DFT results

With DFT (PBEsol), we obtain for BaAl2Si2 (I4/mmm) a shear modulus of elasticity of 33 GPa and a modulus of elasticity in tension of 81 GPa.

With r2SCAN meta-GGA, we obtain for CuAl3Sb2Te2 (0 0 1) (P-4m2, tetragonal) a surface energy per unit area of 0.31 J m⁻².

With HSE06 hybrid DFT, we obtain for KSmO2 (I41/amd, tetragonal) (remark: 4f levels left out) a calculated band gap of 4.57 eV.

Calculations on V3NiB5 (Cmcm, orthorhombic) with r2SCAN meta-GGA yield an electrical resistivity at 300 K of 33.2 uOhm cm.

With optB86b-vdW, we obtain for IrTe2 (P-3m1, trigonal) a volume per atom of 24.5 Å³/atom. Measurements on IrTe2 (C2) find a volume of 23.77 Å³/atom (100 K, diffraction).

With r2SCAN+U, we obtain for Mg3FeO4 (Pm-3m, cubic) a density of 4.18 g/cc and an energy above the convex hull of competing phases of 19 meV/atom.

Calculations on SrB2O4 (C2) with G0W0 with spin-orbit coupling yield a calculated band gap of 8.23 eV.

Calculations on Ge2WO6 (P42/mnm, tetragonal) (temperature: 300) with r2SCAN+U yield a four-phonon contribution to the total scattering rate of heat-carrying phonons at room temperature (BTE, r2SCAN+U) of 2.3 %, a MFP above which phonons contribute half of κL at room temperature from the Boltzmann transport equation with r²SCAN+U of 38.3 nm and a Δκ_lat/κ_lat on full isotopic enrichment of every element (r2SCAN+U, 300 K) of 1.9 %.